As measured, HgO (Pnma) has a cohesive energy of 401.32 kJ/mol, or 2.0797 eV per atom (enthalpy of atomisation at 298 K). As measured, HgO (montroydite, Pnma) has a density of 11.1 g/cm³. Within r2SCAN+rVV10, HgO (C2/c) is found to have a ρ of 11.20 g/cm3, an E_compound − E_competing phases of -413 meV/atom and a cohesive energy Ec of 2.24 eV per atom.

When NiAl (Pm-3m) is measured, the formation enthalpy is -0.6872 eV/atom (solution calorimetry). NiAl (nickel monoaluminide) (P2_13) was studied in r²SCAN, where its E_form equals -0.6 eV per atom.

ScNbAs2 (I4_1/amd) was studied in r²SCAN, where its net magnetic moment μ equals 0.0 μB/atom.

YPdCu4 (F-43m) was studied in r²SCAN, where its E_form equals -0.3 eV per atom.